Experiment gives SrPdAs (P63/mmc) a = 4.242, c = 9.01 Å (295 K, powder XRD). SrPdAs in P63/mmc was studied in DFT-r2SCAN, where its D$_{calc}$ equals 6.272 g/cm3, its nearest-neighbor distance averaged over all atoms equals 2.760 Å, its a-axis length equals 4.280 Å, its unit-cell parameter c equals 8.976 Å and its average As-site bond length (3 nearest neighbors) equals 2.471 Å.